monoclinic SnGe3Se2Te2(010) surface (space group Cm, monoclinic), 8.2 Å thin film | GGA-PBEsol | mean distance to the nearest neighbour: 2.652 Å | distance between the film's outermost nuclei: 6.450 Å | shortest distance between two atoms: 2.559 Å
tetragonal GaAl2PAs2 (space group I-4m2, tetragonal) | PBE+D3(BJ) | hole mass (harmonic mean over directions): 0.226 m_e
rhombohedral RhCo(10-11) surface (space group R-3m, rhombohedral), 6.7 Å thin film | r²SCAN | density of states within about 0.2 eV of the Fermi level: 1.258 states/eV per atom | spin polarisation near the Fermi level: -28.62 % | largest spin moment on one atom: 2.141 μB
SiC (space group Pmma), Al substituting for Si (next to 4 C), 1 in 16 | WC (remark: doubtful: it includes the strain energy of another functional's geometry) | substitution energy: -0.1 eV
trigonal Sc2Ge2S5 (space group P-3m1, trigonal), two-dimensional crystal, 1-layer-thick film | optB88-vdW | electron affinity: 5.1 eV
tetragonal InLiO(110) surface (space group P4/mmm, tetragonal), 4.1 Å thin film | DFT-LDA | surface energy: 0.7 J/m²
cubic CeTe(110) surface (space group Pm-3m, cubic), 5.3 Å thin film | DFT-LDA | surface energy: 0.7 J/m²
trigonal AuCuSn2 (space group P3m1, trigonal) | PET-OMat-S (machine-learned potential) | formation energy: -0.1 eV per atom
trigonal ZnSiN2(11-20) surface (space group P3m1, trigonal), 10.7 Å thin film | HSE06@PBE | calculated smallest direct gap: 2.364 eV
HfZrTiN3 (space group P3m1), W substituting for Zr, 1 in 4 | PET-OMat-S (machine-learned potential) | substitution energy: 3.6 eV
tetragonal Si5C(100) surface (space group I-4m2, tetragonal), 7.1 Å film with H-terminated surfaces | PBE+D3 | ionization energy: 4.0 eV
orthorhombic PtSi (space group Pnma), (010) surface, 5.4 Å film | DFT-LDA | density of states within about 0.4 eV of the Fermi level: 0.424 states/eV per atom
orthorhombic Sc2GaN3(100) surface (space group Cmc2_1, orthorhombic), 10.7 Å thin film | r²SCAN | surface energy: 1.7 J/m²
Sc2CO (space group P-6m2) | GGA-PBE | density of states within about 0.4 eV of the Fermi level: 0.094 states/eV per atom
TiNbC (space group P3m1), (11-20) surface, 4.6 Å film | r²SCAN | surface energy: 2.9 J/m²
YSc2InN4 (space group I4/mmm), (100) surface, 4.6 Å film | RPBE | ionization energy: 3.1 eV
orthorhombic TiNb2N3 (space group Cmcm, orthorhombic) | GGA-PBEsol | elastic Debye temperature: 769.2 K
galena (PbS) (space group Fm-3m), As substituting for S, 1 in 16 | GGA-PBE | substitution energy: 1.5 eV
trigonal ZrSn3Se8 (space group P-3m1, trigonal), two-dimensional crystal, 2 layers thick | HSEsol | ionization energy: 6.7 eV
hexagonal TaWS2Se2 (space group P-6m2, hexagonal), neutral Li interstitial defect (Li(i)), 24 atoms per supercell, pure elements as reference | PBE+D3(BJ) | formation energy: -1.7 eV
HfTiS4 (space group P2/m), sheet, 1 layer | PBE+D3(BJ) | ionization energy: 6.0 eV
SrLa2P2Cl2 (space group Cc), neutral P interstitial, 28-atom cell, from the pure elements | LAK (remark: doubtful: it includes the strain energy of another functional's geometry) | formation energy: 2.4 eV
orthorhombic Sn4Ge2HfSiO16 (space group Fmmm, orthorhombic), neutral Sn vacancy (V(Sn)) (site 1 of 2), 24-atom simulation cell | r²SCAN | net spin moment of the cell: 4 μB | largest spin moment on one atom: 0.422 μB
trigonal SnGe5 (space group P3m1, trigonal), substitutional Ga on the Sn site (Ga(Sn)), 1 in every 4 substituted | GGA-PBE | substitution energy: -0.2 eV
β-MoSi2 (space group P6_222, hexagonal), substitutional Sn on the Mo site (Sn(Mo)), 1 in every 9 substituted | r²SCAN | substitution energy: 7.2 eV
zinc-blende AlN | r²SCAN | longitudinal speed of sound in a polycrystal: 10.88 km/s | transverse speed of sound in a polycrystal: 6.366 km/s | elastic Debye temperature: 961.9 K; vs observed: AlN (P63mc): longitudinal speed of sound 10800 m/s, Debye temperature 950 K; AlN (wurtzite, P63mc): transverse speed of sound 6333 m/s
ilmenite-type ZnTiO3(0001) surface, 4.6 Å thin film | WC | electron affinity: 3.1 eV
HfCd (space group P4/nmm), (110) surface, 8.6 Å film | WC (remark: doubtful: it includes the strain energy of another functional's geometry) | surface energy: 1.6 J/m²
trigonal ZrReSi (space group P31m, trigonal), substitutional Sc on the Zr site (Sc(Zr)), 1 in every 9 substituted | GGA-PBEsol | density of states within about 0.4 eV of the Fermi level: 0.337 states/eV per atom
α-Si3N4 (space group P31c), neutral N vacancy (site 1 of 4), 28-atom cell | GGA-PBEsol | calculated widest gap near the Fermi level: 1.496 eV | calculated gap between filled and empty levels: 0.301 eV; vs observed: undoped Si3N4 (P31c): optical gap 5.6 eV (powder, diffuse reflectance edge)
orthorhombic Sn3GeSi2N8 (space group Imm2, orthorhombic), neutral N vacancy (V(N)) (next to 1 Ge, 1 Si and 2 Sn), 28-atom simulation cell | MS2 (remark: doubtful) | net spin moment of the cell: 0.332 μB | largest spin moment on one atom: 0.046 μB
orthorhombic ordered Sn0.5Si0.5O2 (space group Cmmm, orthorhombic), neutral Si vacancy (V(Si)), 24-atom simulation cell | r²SCAN | net spin moment of the cell: 3.999 μB | largest spin moment on one atom: 0.533 μB